First-principles data

ordered Mg₀.₅Zn₀.₅Se (112̄0) in R3m, #160, thickness t = 12.2 Å; hybrid DFT (HSE06); calculated min. direct gap: 3.184 eV
AgInGe₂O₆ in R3̄, #148; AM05; calculated min. direct gap: 1.125 eV
defect stannite zinc indium selenide; PBE+D3(BJ); calculated min. direct gap: 0.842 eV; vs lab value: ZnIn2Se4 (I-42m): band gap = 1.82 eV (film, 293 K, optical absorption)
InGaSeTe in Cm, #8, sheet, 1L; PBE+D3(BJ); calculated min. direct gap: 1.312 eV
InN in F-43m, (110) surface, 5.3 Å film; DFT (PBE); calculated min. direct gap: 0.753 eV; vs lab value: bulk InN (zincblende, F-43m): band gap = 0.61 eV (direct)
germanium disulfide (0001) in P3₂21, #154, thickness t = 9.2 Å; hybrid DFT (HSE06); calculated min. direct gap: 2.417 eV
zuktamrurite (iron diphosphide); HSEsol; calculated min. direct gap: 1.790 eV
Sn₃GeS₄Se₄ in P3m1, #156, sheet, 1L; HSE06@PBE; calculated min. direct gap: 1.190 eV
beryllium chloride in P3̄m1, #164, sheet, 2 monolayers; HSE06@PBE; calculated min. direct gap: 7.690 eV
zinc oxide (101̄0), thickness t = 11.4 Å; HSE06@PBE; calculated min. direct gap: 2.566 eV; vs lab value: bulk ZnO (P63mc): band gap = 3.2 eV (bulk)
YAuGe in P63mc, (11-20) surface, 9.0 Å film; DFT (PBE) (remark: doubtful: the gap is so narrow that the bands may be crossed or inverted); calculated min. direct gap: 0.027 eV
tantalum pentoxide (010) in Cmmm, #65, thickness t = 13.1 Å; HSE06@PBE; calculated min. direct gap: 3.787 eV; vs lab value: bulk Ta2O5 (Amm2): band gap = 4.0 eV (powder, diffuse reflectance)